At the DFT-r2SCAN level, Sc3AgO [Cmcm, #63] shows a magnetization M of 0.07 μ_B/atom. According to r2SCAN+rVV10, C10H13NO5Rh [P-1, #2] has a C 2p orbital occupancy per atom of 2.6, a C 2p-band center vs. VBM (occupied states) of -6.21 eV, an O 2p orbital occupancy per atom of 4.7 and an O 2p-band center vs. VBM (occupied states) of -5.31 eV. At the DFT-r2SCAN level, HfAl4C4 [P-3m1, #164] shows a wavelength of the dip in R(λ) of 460 nm and a reflectance R(λ_dip) of 20 %. At the DFT-r2SCAN level, NaGe(CO3)(PO4) [P21/m, #11] shows an average atomic basin volume of sodium from Bader analysis of 9.8 Å³, an average atomic basin volume of germanium from Bader analysis of 6.0 Å³, an average atomic basin volume of carbon from Bader analysis of 3.2 Å³, an average atomic basin volume of phosphorus from Bader analysis of 2.7 Å³ and an average atomic basin volume of oxygen from Bader analysis of 15.6 Å³. According to r2SCAN+rVV10 shifted to the HSE06 gap, AlSiAsSe [P3m1, #156] has a n∞ of 2.80, an ion-clamped dielectric constant of 7.83, a refractive index at a wavelength of 589 nm of 3.09, a long-wavelength Δn of 0.250, a Δn at 589 nm of 0.277 and an absorption threshold for vertical transitions at α = 1 μm⁻¹ of 2.52 eV. According to DFT-r2SCAN, Ag2Au9Al4 [P-3m1, #164] has a 400–700 nm absorption cross section per volume of a sphere in water in the small-particle limit of 24 μm²/μm³ and a 700–1350 nm absorption cross section per volume of a sphere in water in the small-particle limit of 2.1 μm²/μm³. At the DFT-r2SCAN level, CrMnGaC [P-3m1] shows a magnetization M of 0.00 μ_B/atom. At the DFT-r2SCAN level, Y3Cu2B2N3 [I4/mmm, #139] (remark: metallic, and in good metals electrons carry most of the heat) shows a bulk-to-shear modulus ratio of 1.60, a longitudinal sound velocity of 7.16 km/s, a shear wave velocity of 4.18 km/s, an average speed of sound of 4.64 km/s, a Debye temperature TD of 597 K and a κL,min of 1.6 W/(m·K). At the DFT-r2SCAN level, TmZnAl [P63/mmc, #194] shows a shear modulus of elasticity of 60.9 GPa, a Young's modulus of 146 GPa, a transverse contraction ratio of 0.20, a crystal density of 7.34 g cm⁻³, a bulk modulus of 77.3 GPa and a universal anisotropy index A^U of 0.55. At the DFT-r2SCAN level, BaSr2Ge4 [Immm, #71] shows an imaginary part of the dielectric constant due to interband transitions at 0.5 eV of 18, an imaginary part of the dielectric constant due to interband transitions at 0.75 eV of 21, an imaginary part of the dielectric constant due to interband transitions at 1 eV of 13, an imaginary part of the dielectric constant due to interband transitions at 1.25 eV of 9.4, an imaginary part of the dielectric constant due to interband transitions at 1.5 eV of 7.0 and an imaginary part of the dielectric constant due to interband transitions at 2 eV of 8.6. At the DFT-r2SCAN level, CdGaIO6 [P-31c, #163] shows a density-of-states mass of conduction electrons of 0.32 m_e, an effective conduction band density of states (300 K) of 4.5e+18 cm⁻³, a gap to the next-higher conduction band of 1.34 eV, a hole mass of 4.6 m_e, a DOS effective mass m*_DOS (holes) of 13 m_e and an effective density of states in the valence band at 300 K of 1.2e+21 cm⁻³. At the DFT-r2SCAN level, Ti6MoIn5 [C2/m, #12] shows a ΔHf of -0.21 eV per atom. At the DFT-r2SCAN level, Li3TaO4 [C2/m] shows a theoretical smallest direct band-gap energy Eg,dir of 3.24 eV and a theoretical SOC-corrected band gap of 3.18 eV. In experiments on Li3TaO4 (alloy, Fm-3m), the smallest direct gap is 4.95 eV (diffuse reflectance) and the band gap is 4.65 eV. According to DFT-r2SCAN, Ni2Ir [Immm, #71] has a theoretical SOC-corrected band gap of 0.00 eV. According to DFT-r2SCAN, Ca2CoZnC [P4/mmm, #123] has a 400–700 nm absorption cross section per volume of a sphere in water in the small-particle limit of 21 μm²/μm³ and a 700–1350 nm absorption cross section per volume of a sphere in water in the small-particle limit of 8.4 μm²/μm³. At the r2SCAN+rVV10 shifted to the HSE06 gap level, C14H14O2 [P-1] shows an index of refraction at 589 nm along a principal axis tilted 29° from b of 1.59, a 589 nm refractive index along an indicatrix axis inclined at 52° to a of 1.79 and a principal refractive index at 589 nm (axis inclined 15° to c) of 1.95. At the DFT-r2SCAN level, Ru2NbIn [P4/mmm, #123] shows an imaginary part of the dielectric constant due to interband transitions at 0.5 eV of 21, an imaginary part of the dielectric constant due to interband transitions at 0.75 eV of 17, an imaginary part of the dielectric constant due to interband transitions at 1 eV of 18, an imaginary part of the dielectric constant due to interband transitions at 1.25 eV of 22, an imaginary part of the dielectric constant due to interband transitions at 1.5 eV of 26 and an imaginary part of the dielectric constant due to interband transitions at 2 eV of 35. According to r2SCAN+rVV10, AmBrCl [Pnma] has a depth of the other spin channel's band edge below the valence band maximum of 3.49 eV and a CBM offset between the two spin channels of 0.49 eV. At the r2SCAN+rVV10 level, RbAuThSe3 [Cmcm, #63] shows a ΔHf of -1.47 eV per atom. At the r2SCAN shifted to the HSE06 gap level, Ca4Ta2O9 [P21/c, #14] shows an absorption threshold for vertical transitions at α = 1 μm⁻¹ of 5.74 eV, a theoretical absorption edge offset above Eg of 0.14 eV, an absorption threshold for vertical transitions at α = 10 μm⁻¹ of 5.96 eV, a direct optical absorption coefficient α at λ = 589 nm of 0.00 per μm and a photovoltaic efficiency limit of a 0.5 μm film from direct optical transitions of 0.0 %. According to DFT-r2SCAN, ScHfPd2 [P4/mmm, #123] has an average net Bader charge per Sc atom of 1.61 e, an average net Bader charge per Hf atom of 1.59 e and an average net Bader charge per Pd atom of -1.60 e. At the r2SCAN+rVV10 level, CaOsBr6 [C2/m] shows an Os 5d orbital occupancy per atom of 6.3, an Os 5d-band center vs. VBM (occupied states) of -3.30 eV, a Br 4p orbital occupancy per atom of 5.4 and a Br 4p-band center vs. VBM (occupied states) of -2.66 eV. According to DFT-r2SCAN, BiRuO4 [Cmcm, #63] has an elastic tensor component C11 of 364 GPa, an elastic tensor component C12 of 76.1 GPa, an elastic tensor component C13 of 129 GPa, an elastic tensor component C22 of 192 GPa, an elastic tensor component C23 of 55.8 GPa and an elastic tensor component C33 of 219 GPa. According to DFT-r2SCAN, Sr2PtGaN [P21/m, #11] has an elastic tensor component C11 of 85.9 GPa, an elastic tensor component C12 of 66.5 GPa, an elastic tensor component C13 of 36.0 GPa, an elastic tensor component C22 of 78.7 GPa, an elastic tensor component C23 of 34.5 GPa and an elastic tensor component C33 of 61.5 GPa.